Simulation summary

Ba(OH)I in Pnma by r2SCAN+rVV10 and r2SCAN => strongest infrared line wavenumber 493 cm⁻¹, infrared intensity I_IR of the strongest IR-active phonon 345 km/mol, total infrared absorption intensity 1192 km/mol, highest polar LO phonon frequency 3762 cm⁻¹
Cu2MgP2O8 in P1, 600 K by DFT (r2SCAN) => upper cut-off frequency enclosing 50% of the integrated spectral thermal conductivity κ(ω) for 100 nm grains 75 cm⁻¹, upper cut-off frequency enclosing 90% of the integrated spectral thermal conductivity κ(ω) for 100 nm grains 232 cm⁻¹
GaMnTeO6 in C2/c by r2SCAN+U => average phonon frequency of the Mn atoms 246 cm⁻¹, average phonon frequency of the Ga atoms 235 cm⁻¹, average phonon frequency of the Te atoms 257 cm⁻¹, average phonon frequency of the O atoms 477 cm⁻¹
chalcopyrite CdSnAs2 in I-42d, at 600 K by r2SCAN+rVV10 => lattice thermal conductivity along the a axis 3.4 W/mK, lattice thermal conductivity along the b axis 3.4 W/mK, lattice thermal conductivity along [001] 3.4 W/mK
CrMnNaF6 in P321, 600 K by r2SCAN+U => phonon thermal conductivity in the a direction inside one 100 nm grain 1.4 W/mK, κ_L along b in a single 100 nm grain 1.4 W/mK, intragrain lattice thermal conductivity along c for a grain size of 100 nm 1.0 W/mK
ZnTiB2O6 in P21/c, 300 K by DFT (r2SCAN) => lattice thermal conductivity along the a axis 3.3 W/mK, lattice thermal conductivity along the b axis 3.3 W/mK, lattice thermal conductivity along [001] 3.7 W/mK
B2 RuTi in Pm-3m by DFT (r2SCAN) => square root of the per-axis mean-square displacement (MSD) of Ti at 0 K 0.039 Å, square root of the per-axis mean-square displacement (MSD) of Ru at 0 K 0.031 Å
eldfellite-type NaVS2O8 by r2SCAN+U => mean atomic volume 12.3 A^3/atom; vs observed: volume = 12.30 Å³/atom (293 K, diffraction)
BeMgSe2 in I-42d by DFT (r2SCAN) (remark: signs depend on the cell's orientation) => frequency-doubling coefficient d14 3.72 pm/V
ordered ZnGe0.5Si0.5As2 in I-4 by DFT (r2SCAN) => u_rms,∥c(Zn, 298 K) 0.105 Å, square root of the mean-square displacement (MSD) of Zn along an axis normal to c at 298 K 0.103 Å, u_rms,∥c(Ge, 298 K) 0.083 Å, square root of the mean-square displacement (MSD) of Ge along an axis normal to c at 298 K 0.086 Å, u_rms,∥c(Si, 298 K) 0.083 Å, square root of the mean-square displacement (MSD) of Si along an axis normal to c at 298 K 0.085 Å
YLiSe2 in R-3m by DFT (r2SCAN) => distance to the convex hull 0.0 meV atom⁻¹, cohesive energy of the solid 4.65 eV atom⁻¹, ρ_calc 4.54 g/cm³
ZnAlON in Pmc21 by DFT (r2SCAN) (remark: signs depend on the cell's orientation) => frequency-doubling coefficient d33 -3.72 pm/V, frequency-doubling coefficient d32 1.33 pm/V, frequency-doubling coefficient d31 0.03 pm/V
Ca2GeS3 in Immm, positive charge carriers (holes) by r2SCAN+SOC => thermoelectric power (TEP) at 900 K with doping of 1e+18 per cubic centimetre 723 μV/K, thermoelectric power (TEP) at 900 K with doping of 1e+19 per cubic centimetre 525 μV/K, thermoelectric power (TEP) at 900 K with doping of 1e+20 per cubic centimetre 326 μV/K, thermoelectric power (TEP) at 900 K with doping of 1e+21 per cubic centimetre 124 μV/K
SrTa2O6 in Pnma by DFT (r2SCAN) => square root of the per-axis mean-square displacement (MSD) of Sr at 0 K 0.040 Å, square root of the per-axis mean-square displacement (MSD) of Ta at 0 K 0.027 Å, square root of the per-axis mean-square displacement (MSD) of O at 0 K 0.055 Å
SnPd2O6 in C2/m by r2SCAN and r2SCAN+rVV10 => ε_∞ 7.26, lattice contribution to the permittivity ε_latt 4.43, refractive index n 2.69, birefringence Δn 1.141, sub-bandgap reflectance 0.210, electronic polarisability 17.1 Å³ per formula unit
Bi2YbO4Cl in P4/mmm, 600 K by DFT (r2SCAN) => frequency at 50% cumulative lattice thermal conductivity 63 cm⁻¹, frequency at 90% cumulative lattice thermal conductivity 334 cm⁻¹
Pt3Co13 in P-6m2 by DFT (r2SCAN) => average phonon frequency of the Co atoms 186 cm⁻¹, average phonon frequency of the Pt atoms 124 cm⁻¹
stranskiite (CuZn2As2O8), 300 K by DFT (r2SCAN) => upper cut-off frequency enclosing 50% of the integrated spectral thermal conductivity κ(ω) for 100 nm grains 73 cm⁻¹, upper cut-off frequency enclosing 90% of the integrated spectral thermal conductivity κ(ω) for 100 nm grains 195 cm⁻¹
ordered Mg0.5Zn0.5Te in Pmn21 by r2SCAN+rVV10 and r2SCAN => peak center of the strongest Raman line 71 cm⁻¹, strongest Raman peak area as % of total spectral area 34, absolute Raman efficiency of the dominant peak 49 ×10⁻⁹ per cm per sr, total Raman scattering efficiency S 150 ×10⁻⁹ per cm per sr, average electronic permittivity ε_el 6.23
Rb2SiS3 in C2/m, holes by r2SCAN+SOC => thermoelectric power (TEP) at 900 K with doping of 1e+18 per cubic centimetre 806 μV/K, thermoelectric power (TEP) at 900 K with doping of 1e+19 per cubic centimetre 608 μV/K, thermoelectric power (TEP) at 900 K with doping of 1e+20 per cubic centimetre 410 μV/K, thermoelectric power (TEP) at 900 K with doping of 1e+21 per cubic centimetre 213 μV/K
MoCu2Se4 in I-42m, 600 K by r2SCAN+rVV10 => heat-carrier mean free path (median) 21 nm, median v_g of heat-carrying phonons 1.8 km/s, median relaxation time of heat-carrying phonons 9.7 ps
BaNiTeO6 in P312 by r2SCAN+U => highest polar LO phonon frequency 705 cm⁻¹
SnCoZr in P-62m by DFT (r2SCAN) => upper limit of the phonon spectrum 280 cm⁻¹, phonon band center 164 cm⁻¹, Θ_D from the first moment of the phonon DOS 314 K, largest phonon band gap 22 cm⁻¹, zero-point energy (ZPE) 30.5 meV atom⁻¹, constant-volume specific heat capacity at 298 K 0.263 J g⁻¹ K⁻¹
MgAg2GeTe4 in I-42m by HSE06+SOC => intrinsic σ/τ at room temperature 5.6e-06 ×10¹⁸ per Ω m s, intrinsic σ/τ at 600 K 0.0065 ×10¹⁸ per Ω m s, intrinsic σ/τ at 900 K 0.098 ×10¹⁸ per Ω m s